DFT results

Calculations on Ni2AgGa (I4/mmm) with DFT-HSE06 yield a calculated energy gap of 0.00 eV.
Calculations on KZn4P2As (P4/mmm) with PBEsol+SOC yield a bulk modulus B0 of 40 GPa.
Calculations on CsVSe2 (C2/c) with DFT-PBEsol yield a near-Fermi-level density of states (DOS, window half-width ≈ 0.2 eV) of 0.565 states/eV per atom, a DOS spin polarization near EF of -53.08 %, a Voigt–Reuss–Hill shear modulus of 8.07 GPa, a Young's modulus (Voigt–Reuss–Hill average) of 21.05 GPa, a maximum local spin moment of 0.416 μB and a νH of 0.304.
Calculations on FrBaF3 (R3c) with B3LYP+SOC yield a C44 of 12.13 GPa, a highest zone-center phonon frequency of the computed cell of 363.9 cm^-1, a νH of 0.331, an isotropic aggregate VP of 2.920 km s⁻¹, a transverse wave speed cT in a polycrystalline solid of 1.466 km s⁻¹ and a Debye temperature from elastic constants of 164.1 K.
Calculations on TiMoCu2 (Imm2) with PBEsol+DMFT yield a largest screened d-shell local moment in the paramagnetic phase of 0.291 μB, a largest instantaneous d-shell moment m_inst of 1.802 μB and a quasi-particle mass in units of the bare band mass of 1.193.
Calculations on ScPd5As (P4/mmm) with r2SCAN+D3(BJ) yield an E_form of -0.76 eV/atom.
With DFT-r2SCAN, we obtain for AcScSeO6 (P312) an average electron effective mass of 0.57 m₀.
Calculations on MgAg2SnS4 (I-42m) with vdW-DF3-opt1 yield an E_form of -0.62 eV/atom.
Calculations on PbCd2Se3 (Imm2) with DFT-HSE06 yield a calculated Eg (direct) of 2.389 eV.
With DFT-PBEsol, we obtain for CaPdGaGe (R3m) a C13 of 43.58 GPa, a C33 of 79.55 GPa, a C44 of 28.75 GPa, a Drude plasma energy ħω_p averaged over directions of 4.939 eV, an ab-plane unscreened plasma frequency of 5.320 eV and a Drude plasma energy ħω_p along the c axis of 4.071 eV.
With M06-SX, we obtain for CsVTe3 (C2221) (on the lattice of CsVSe3) a calculated energy gap of 0.00 eV.
Calculations on ScAu4 (I4/m) with PET-OMat-S (machine-learned potential) (remark: without LO-TO splitting) yield a highest phonon wavenumber at q = 0 (without LO–TO splitting) of 204 cm^-1.
With DFT-r2SCAN, we obtain for AlB2N3 (Imm2) (at 6 gigapascals) a lattice parameter along the a axis of 2.705 angstrom, a lattice constant b of 8.129 angstrom, a lattice constant c of 3.891 angstrom, a theoretical density of 3.518 g/cm^3, a mean nearest-neighbour (NN) spacing of 1.606 angstrom and a distance from boron to the closest atom in its first coordination shell of 1.563 angstrom.
Calculations on K2InScS4 (P-3m1) with LAK yield a calculated Eg (direct) of 2.822 eV.
Calculations on ilmenite-type magnesium metasilicate with PET-MAD-S 1.6 (machine-learned potential) yield a volume of 8.8 Å³ per atom. As measured, it has a volume of 8.75 Å³/atom (diffraction).
Calculations on SrHgC2O6 (R-3) with DFT-PBEsol yield a mh* (harmonic average over directions) of 1.918 m₀, a Voigt–Reuss–Hill shear modulus of 14.56 GPa, a Young's modulus (Voigt–Reuss–Hill average) of 41.09 GPa, a C11 of 115.8 GPa and a C12 of 92.00 GPa.
With rMS-RPBEl, we obtain for Sc2TiPd3 (Cmmm) a near-Fermi-level density of states (DOS, window half-width ≈ 0.2 eV) of 0.694 states/eV per atom.
Calculations on Mo2H (C2/m) (keeping the V2H lattice) with DFT-HSE06 yield a calculated energy gap of 0.00 eV.
Calculations on Ga2Sb2TeS3Se2 (P1) with DFT-HSE06 yield a frequency of the lowest Γ-point optical mode (negative values denote imaginary frequencies) of 41.19 cm^-1.
With DFT-r2SCAN, we obtain for chalcopyrite silver indium telluride (-1.6% isotropic strain within the (100) plane) a volume of 33.7 Å³ per atom. In the lab, unstrained AgInTe2 (I-42d) shows a volume of 33.02 Å³/atom (diffraction).
Calculations on CaLa3Al8 (P3m1) with DFT-r2SCAN yield a theoretical density of 4.193 g/cm^3, a mean nearest-neighbour (NN) spacing of 2.991 angstrom, a lattice parameter along the a axis of 5.736 angstrom, a lattice constant c of 9.348 angstrom and an average Ca-site bond length (16 nearest neighbors) of 3.393 angstrom.
Calculations on MgAgBr3 (R-3) (keeping the MgAgCl3 lattice) with DFT-HSE06 yield a calculated energy gap of 4.04 eV.
With DFT-r2SCAN, we obtain for Mo3In (Pm-3n) a near-Fermi-level density of states (DOS, window half-width ≈ 0.2 eV) of 0.511 states/eV per atom, a Voigt–Reuss–Hill shear modulus of 99.43 GPa, a Young's modulus (Voigt–Reuss–Hill average) of 259.7 GPa, a C11 of 404.1 GPa, a C12 of 132.7 GPa and a C44 of 80.59 GPa.
Calculations on Cs2SeF2Br2Cl2 (Fmmm) with r2SCAN+D3(BJ)-ATM yield an average electron effective mass of 0.66 m₀.
With PET-OMAD-S (machine-learned potential), we obtain for MgLaAg2 (R-3m) a frequency of the lowest Γ-point optical mode (negative values denote imaginary frequencies) of 83.59 cm^-1.
With DFT-PBEsol, we obtain for SnPbSi2O8 (Cmmm) a mh* (harmonic average over directions) of 1.425 m₀, a Voigt–Reuss–Hill shear modulus of 107.2 GPa, a Young's modulus (Voigt–Reuss–Hill average) of 277.1 GPa, a νH of 0.292 and an isotropic aggregate VP of 7.327 km s⁻¹.
With DFT-HSE06, we obtain for HfPd5Zn (P4/mmm) a near-Fermi-level density of states (DOS, window half-width ≈ 0.2 eV) of 0.282 states/eV per atom, a Voigt–Reuss–Hill shear modulus of 55.67 GPa, a Young's modulus (Voigt–Reuss–Hill average) of 148.2 GPa, a C11 of 219.4 GPa, a C12 of 100.9 GPa and a C13 of 126.8 GPa.
Calculations on CoMn3B2 (Fmm2) with r2SCAN+rVV10 yield a near-Fermi-level density of states (DOS, window half-width ≈ 0.2 eV) of 0.517 states/eV per atom, a DOS spin polarization near EF of -7.80 % and a maximum local spin moment of 2.666 μB.
Calculations on InAl3SbAs3 (P3m1) (+3% isotropic strain within the (10-10) plane) with PET-OMat-S (machine-learned potential) yield a strain energy of 16.27 meV per atom and a mean in-plane stress σ∥ (positive = tensile) of 3.137 GPa.
With DFT-HSE06, we obtain for CsKMnF2Cl4 (I-4m2) a net magnetic moment μ of 0.33 μB/atom.
With DFT-r2SCAN, we obtain for titanium aluminide (P4/mmm) a volume of 16.6 Å³ per atom.
Calculations on Mg3CuAl3Ge2 (P-62m) with DFT-PBEsol yield a volume of 17.3 Å³ per atom.